Computed values

With r²SCAN+D3(BJ)-ATM, we obtain for hafnium silicate in F$\bar{4}$3m, #216 an enthalpy of formation of -3.2 eV per atom. Experimentally, HfSiO4 (I41/amd) has a formation enthalpy of -2050 kJ/mol (powder, 298 K, drop solution calorimetry).

With DFT (r2SCAN), we obtain for CdZnSSe in Pmm2, #25 (remark: doubtful: it includes the strain energy of another functional's geometry) an enthalpy of formation of -0.8 eV per atom.

Calculations on InAl$_{2}$BN$_{4}$ in Pm, #6 with PET-OMat-S (machine-learned potential) yield an enthalpy of formation of -0.7 eV per atom.

With PET-MAD-S 1.6 (machine-learned potential), we obtain for Ge$_{2}$Sc$_{2}$Te$_{5}$ in P$\bar{3}$m1, #164 (remark: doubtful: it includes the strain energy of another functional's geometry) an enthalpy of formation of -0.8 eV per atom.

Calculations on Gd$_{3}$Y$_{2}$Zn$_{2}$ intermetallic in P6$_{3}$/mmc, #194 with PBE+U yield an enthalpy of formation of -0.1 eV per atom.

With DFT (r2SCAN), we obtain for Pb$_{3}$Si$_{5}$Ge$_{8}$ in Pmm2, #25 (remark: doubtful: it includes the strain energy of another functional's geometry) an enthalpy of formation of 0.2 eV per atom.

With DFT (PBE), we obtain for MoPdGe$_{2}$ (molybdenum palladium germanide) in P2$_{1}$, #4 (remark: doubtful: it includes the strain energy of another functional's geometry) an enthalpy of formation of -0.2 eV per atom.

Calculations on Mn$_{2}$ZnS$_{3}$ (manganese zinc sulfide) in C2/c, #15 with vdW-DF2 (remark: not the ground state; doubtful: it includes the strain energy of another functional's geometry) yield an enthalpy of formation of -0.6 eV per atom.

With PBE+U, we obtain for K$_{2}$CrAuF$_{8}$ (potassium chromium gold fluoride) in Immm, #71 an enthalpy of formation of -2.4 eV per atom.

With PBE+D3(BJ), we obtain for SnS2 in I-42d an enthalpy of formation of -0.4 eV per atom. When SnS2 (P-3m1) is measured, the formation enthalpy is -40 kcal/mol (298 K).

Calculations on GeBi$_{2}$Te$_{4}$ in R3m, #160 with rev-vdW-DF2 yield an enthalpy of formation of -0.2 eV per atom. Experimentally, GeBi2Te4 (R-3m) has a formation enthalpy of -114 kJ/mol.

With PET-OMat-S (machine-learned potential), we obtain for Ti$_{2}$ZrNbSi$_{4}$ (titanium zirconium niobium silicide) in Pm, #6 an enthalpy of formation of -0.8 eV per atom.